DFT results

Compound; Space group; Theory; Result; observed
Co₃F₅O; P1̄; r²SCAN+U; "C45 10.9 GPa; C46 4.7 GPa; C56 16.7 GPa"; -
Br₂Cl₅Ge₂Tl₃; I4/mmm; r²SCAN+rVV10; VB1–VB2 splitting 0.40 eV; -
GeRhTe₄; Cmc2₁; r²SCAN+rVV10; DOS(E_F) (with SOC) 0.30 per eV per atom; -
LaTaON2; Fmmm; HSE06; calculated bandgap 1.62 eV; LaTaON2 (alloy, C2/m): band gap 1.9 eV (optical measurement)
MnNpO₄; Cmmm; r²SCAN+U; "3d orbital population per Mn atom (occupied states) 5.0; E_F-referenced center of mass of the occupied Mn 3d partial DOS -3.55 eV; 6d orbital population per Np atom (occupied states) 1.6; E_F-referenced center of mass of the occupied Np 6d partial DOS -4.71 eV; 5f orbital population per Np atom (occupied states) 3.6; E_F-referenced center of mass of the occupied Np 5f partial DOS -2.33 eV"; -
As₄Ba₄Sn; P4₂/nmc; r²SCAN+rVV10; "band center ε_4s − E_VBM of occupied As states -9.50 eV; 4p orbital population per As atom (occupied states) 4.6; band center ε_4p − E_VBM of occupied As states -1.26 eV"; -
AuCl₄Fr; C2/c; r²SCAN+rVV10; "francium electric field gradient (V_zz) 7.93 ×10²¹ V/m²; η of the EFG at Fr 0.22"; -
MgScTiZr; P4mm; r2SCAN; volume 21.9 Å³ per atom; -
AlB₂InO₆; R3̄; r²SCAN shifted to the HSE06 gap; "n_o(589 nm) 1.80; index of refraction along c at a wavelength of 589 nm 1.73"; -
Au₃SiY₂; Pmm2; r2SCAN; "mean Bader effective charge Q_B of Y 1.83 e; mean Bader effective charge Q_B of Au -1.17 e; mean Bader effective charge Q_B of Si -0.14 e"; -
Li3Pt2Ge2; R-3m; r2SCAN; "imaginary part of the interband dielectric function at 0.5 eV 23; imaginary part of the interband dielectric function at 0.75 eV 15; imaginary part of the interband dielectric function at 1 eV 15; imaginary part of the interband dielectric function at 1.25 eV 15; imaginary part of the interband dielectric function at 1.5 eV 11; imaginary part of the interband dielectric function at 2 eV 12"; -
CeCoSiN; P4/nmm; r2SCAN; volume 14.2 Å³ per atom; -